formula & symmetry & case & theory & remark & result & experiment \\
\hline
BeLiN & P2$_{1}$/c & absolute temperature 300 K & r²SCAN & - & median v$_{g}$ of heat-carrying phonons along the direction of lowest κ 3.2 km/s; median phonon lifetime (heat-carrying modes, minimum-κ direction) 5.1 ps & - \\
Tl2Sc2TeS6 & C2/m & - & r2SCAN+rVV10 & without LO-TO splitting & top zone-centre optical mode 319 1/cm & - \\
PZO & R$\bar{3}$ & - & r2SCAN+rVV10 & without LO-TO splitting & top zone-centre optical mode 650 1/cm & - \\
CoLaTeO$_{6}$ & P312 & - & r2SCAN+U & - & maximum longitudinal piezoelectric stress coefficient 0.41 C m⁻²; maximum d$_{33}$ over all directions 4.3 pC/N; maximum piezoelectric strain constant in shear 10.2 pC/N; absolute value of the hydrostatic piezoelectric modulus d$_{h}$ 0.0 pC/N; maximum longitudinal piezoelectric voltage coefficient g$_{33}$* 33.5 mV m/N; max. coupling kt² 0.5 % & - \\
SnPtTe & Pca2$_{1}$ & - & r2SCAN+SOC & The undoped crystal's own electrons and holes change the coefficient by 10 μV/K or more up to 10¹⁹ per cm³ at 300 K, up to 10²⁰ at 600 K and up to 10²⁰ at 900 K, and the second set's often at heavier doping and lower temperature too. Those values hang on the gap, and on giving electrons and holes the same relaxation time. r2SCAN usually makes a gap too narrow. HSE06 gives these bands a gap of 0.17 eV & Seebeck coefficient S$_{c}$ of the undoped material at 300 K 41 μV K⁻¹; Seebeck coefficient S$_{c}$ of the undoped material at 600 K 46 μV K⁻¹; Seebeck coefficient S$_{c}$ of the undoped material at 900 K 14 μV K⁻¹ & - \\
AlVMoO6 & P42nm & at 300 K & r2SCAN+U & - & median mean free path of heat carriers 31 nm; v$_{median}$ of heat-carrying phonons 4.3 km/s; median phonon scattering time for heat-carrying modes 5.2 ps & - \\
SbAsTe3 & C2/m & - & r2SCAN+SOC & The undoped crystal's own electrons and holes change the coefficient by 10 μV/K or more up to 10¹⁸ per cm³ at 300 K, up to 10¹⁹ at 600 K and up to 10²⁰ at 900 K, and the second set's often at heavier doping and lower temperature too. Those values, of which some even have their sign reversed, hang on the gap, and on giving electrons and holes the same relaxation time. r2SCAN usually makes a gap too narrow. HSE06 gives these bands a gap of 0.35 eV & electrical conductivity per relaxation time σ/τ of the undoped material at 300 K 0.093 ×10¹⁸ per Ω m s; electrical conductivity per relaxation time σ/τ of the undoped material at 600 K 1.4 ×10¹⁸ per Ω m s; electrical conductivity per relaxation time σ/τ of the undoped material at 900 K 4.5 ×10¹⁸ per Ω m s & - \\
Ca$_{2}$Sr$_{2}$P$_{2}$O & I4/mmm & - & r²SCAN & - & ε$_{inf}$ 6.38; ε$_{ion}$ 13.1; refractive index 2.53; linear birefringence 0.093; below-bandgap Fresnel reflectance 0.187; electronic contribution to the polarizability 25.2 Å³ per formula unit & - \\
Ba2Hf3O8 & C2/m & - & r²SCAN & - & formation energy from the elements -3.58 eV atom⁻¹ & - \\
AlPtTa & F$\bar{4}$3m & - & r2SCAN+SOC & The undoped crystal's own electrons and holes change the coefficient by 10 μV/K or more up to 10¹⁸ per cm³ at 600 K and up to 10¹⁹ at 900 K, and the second set's often at heavier doping and lower temperature too. Those values hang on the gap, and on giving electrons and holes the same relaxation time. HSE06 gives these bands a gap of 1.12 eV & thermoelectric power of the undoped crystal at 600 K -124 μV K⁻¹; thermoelectric power of the undoped crystal at 900 K -85 μV K⁻¹ & - \\
BiMn2O5 & Pbam & - & r2SCAN+U & - & average vibrational frequency of the bismuth atoms 102 1/cm; average vibrational frequency of the manganese atoms 309 1/cm; average vibrational frequency of the oxygen atoms 429 1/cm & - \\
arsenic pentasulfide & Fdd2 & - & r2SCAN+rVV10 & - & slope of ω(P) for the highest-energy phonon 2.9 cm-1/GPa; Grüneisen parameter of the highest-frequency mode 0.05; lowest mode Grüneisen constant from 50 cm-1 upwards -0.3; volumetric elastic modulus 9.5 GPa & - \\
Ti$_{2}$La$_{2}$SiO$_{9}$ & C2/m & - & r²SCAN & - & average volume per atom 12.5 Å³/atom & volume 12.42 Å³/atom (diffraction) \\
InHg$_{2}$AgTe$_{4}$ & I$\bar{4}$2m & holes & HSE06+SOC & - & max. power factor/τ (T = 300 K) 4.8 ×10¹⁰ W/(m K² s); max. power factor/τ (T = 600 K) 14 ×10¹⁰ W/(m K² s); max. power factor/τ (T = 900 K) 27 ×10¹⁰ W/(m K² s) & - \\
ScCuSrTeS$_{2}$ & Cmcm & - & r²SCAN & - & average ħω_LO 30 meV & - \\
CuSrF$_{4}$ & I4/mcm & absolute temperature 300 K & r²SCAN & - & phonon frequency below which 50% of the heat is carried for a grain size of 100 nm 65 1/cm; phonon frequency below which 90% of the heat is carried for a grain size of 100 nm 180 1/cm & - \\